Calculated properties

[r2SCAN] ordered InSb0.2As0.8 (I4/mmm), at 1 GPa: lattice constant a = 4.064 Å, lattice constant c = 28.75 Å, density = 6.965 g/cm³, mean distance to the nearest neighbour = 2.814 Å, shortest distance from Sb to its first shell of neighbours = 2.873 Å, longest distance from Sb to its first shell of neighbours = 3.019 Å
[r2SCAN] orthorhombic FeS2: volume = 13 Å³ per atom [observed: volume 13.61 Å³/atom (diffraction)]
[r2SCAN] LiTiPtGa (P4/nmm): density = 8.811 g/cm³, mean distance to the nearest neighbour = 2.618 Å
[HSE06] Ti3Si5Ge (C2), -2.25% uniaxial strain along [100]: computed band gap = 0.0 eV